Computed values

Compound & Symmetry & Method & Result & lab value \\
\hline
Li$_{2}$CaPbCl$_{6}$ & R3, #146 & HSE06 & electron effective mass 1.06 m_e & - \\
LuNiF$_{5}$ & C2/c, #15 & PBEsol & E$_{f}$ -2.94 eV per atom & - \\
RuPd$_{3}$Pt$_{2}$Si$_{3}$ & Amm2, #38 & PBEsol & E$_{f}$ -0.66 eV per atom & - \\
epsilon-iron monosilicide & - & HSE06 & theoretical minimum direct energy gap 1.532 eV; median optical transition energy 4.740 eV & smallest direct gap 0.07 eV (cubic FeSi (B20), single crystal, 7 K, spectroscopic ellipsometry) \\